DFT results

Task: estimate the PBEsol result for PdCu<sub>4</sub>Al<sub>4</sub>Sn (Cm, #8) ((001) plane strained biaxially by +0.5%).
Answer: volume 15 Å³ per atom

Q: What does LDA give for skutterudite CeRu₄P₁₂?
A: The volume is 15 Å³ per atom.

Task: estimate the PBE+U result for Ba3CdCrO6 (R-3c).
Answer: volume 16 Å³ per atom

Q: What does r2SCAN+D3(BJ)-ATM give for TaMo<sub>2</sub>N<sub>3</sub> (P-6m2, #187) (ε_[0001] = +2%, uniaxial)?
A: The volume is 10 Å³ per atom.

Q: What does MACE-MPA-0 (machine-learned potential) give for Hf2TiWO8 (Pmmm) (+1.6% uniaxial strain along [100])?
A: The volume is 12 Å³ per atom.

Q: What does PET-OMat-S (machine-learned potential) give for La<sub>2</sub>PtO<sub>4</sub> (I4/mmm, #139) (P = 2 GPa)?
A: The volume is 15 Å³ per atom.

Task: estimate the PBE+U result for GdPt<sub>3</sub>B (P6/mmm, #191).
Answer: volume 16 Å³ per atom

Task: estimate the LAK result for Ni<sub>3</sub>Al (Fm-3m, #225) (P = 3 GPa).
Answer: volume 11 Å³ per atom

Q: What does PBEsol give for Lu<sub>2</sub>InGaO<sub>6</sub> (R3, #146)?
A: The volume is 12 Å³ per atom.

Q: What does r2SCAN give for MgGa<sub>2</sub>O<sub>4</sub> (R3m, #160)?
A: The volume is 10 Å³ per atom.

Task: estimate the r2SCAN result for NiAs-type CrTe (ε_[11-20] = -1%, uniaxial).
Answer: volume 24 Å³ per atom
As measured, unstrained CrTe (P63/mmc) has a volume of 21.31 Å³/atom (diffraction).

Task: estimate the revPBE+D3(BJ) result for antifluorite Li2S (Fm-3m) (+2.4% biaxial strain in the (110) plane).
Answer: volume 14 Å³ per atom
In experiments on unstrained Li2S (Fm-3m), the volume is 15.62 Å³/atom (diffraction).

Task: estimate the PET-MAD-S 1.6 (machine-learned potential) result for CdZnS<sub>2</sub> (P3m1, #156).
Answer: volume 22 Å³ per atom

Task: estimate the PBEsol result for wurtzite BeO (P63mc) (+0.5% biaxial strain in the (0001) plane).
Answer: volume 7 Å³ per atom
Experiment gives unstrained BeO (P63mc) a volume of 6.90 Å³/atom (diffraction).

Q: What does PBEsol give for Ba2ZrSnO6 (P4/mmm) (-0.5% biaxial strain in the (001) plane)?
A: The volume is 14 Å³ per atom.

Q: What does PET-OMat-S (machine-learned potential) give for Ti<sub>6</sub>AlSiC<sub>4</sub> (P-6m2, #187) ((0001) plane strained biaxially by +2%)?
A: The volume is 13 Å³ per atom.